First-principles data

Formula, Symmetry, System, Theory, Remark, Result, observed
pyrite-type CdSe2, -, "neutral interstitial oxygen, 24-atom cell", GGA-PBEsol, -, theoretical widest band gap in the vicinity of the Fermi level 0.628 eV; theoretical ε(lowest unoccupied) − ε(highest occupied) 0.628 eV, -
MgCdZn2Te4(010) surface, Cm, 9.0 Å film, GGA-PBE, -, electron affinity (EA) 3.6 eV, -
Ge5Si9, R3m, "neutral vacant germanium site (site 2 of 5), 42-atom cell, Si-rich", GGA-PBE, doubtful: it includes the strain energy of another functional's geometry, defect formation enthalpy ΔH_f 2.5 eV, -
NiCuAl, P3m1, "neutral aluminum-on-nickel antisite defect, 27-atom cell", r2SCAN meta-GGA, -, average outward movement of the atoms coordinating the defect site 0.009 Å; max. displacement of host atoms 0.069 Å, -
CoNiSi2, -, "film with its surfaces parallel to the (010) planes, about 12 Å thick (on the ordered crystal's own axes), with Pt for the outermost Co", GGA-PBEsol, -, DOS within ~0.2 eV of E_F 0.408 states/eV per atom, -
scheelite-type PbWO4(001) surface, -, 8.9 Å film, WC, -, theoretical smallest direct gap 3.135 eV, bulk PbWO4 (I41/a): optical gap = 4.3 eV (exciton peak from polarized reflectivity)
WMo3, R-3m, "(0001) surface, 3.7 Å film", EAM (force field), -, γ_surf 2.9 J m⁻², -
HgTe(10-10) surface, P3_221, 5.5 Å film, WC, doubtful: it includes the strain energy of another functional's geometry, γ_surf 0.6 J m⁻², -
BiSbTe3, C2/m, -, PBE+D3(BJ), -, volume 33 A^3/atom, -
SnGeSe2, Pmc21, "sheet, 3 layers", DFT-LDA, doubtful, VBM depth below vacuum 5.0 eV, -
CoPd(11-20) surface, P-6m2, 9.3 Å film, GGA-PBEsol, -, magnetic moment 1.1 μ_B/atom, -
In6Ga6AsP2Sb9, P1, -, r2SCAN meta-GGA, -, density ρ 5.444 g/cm^3; mean nearest-neighbor separation 2.574 Å; lattice constant a 8.766 Å; unit cell dimension b 9.792 Å; length of lattice vector c 9.793 Å; average bond length from As to its 4 closest atoms 2.622 Å, -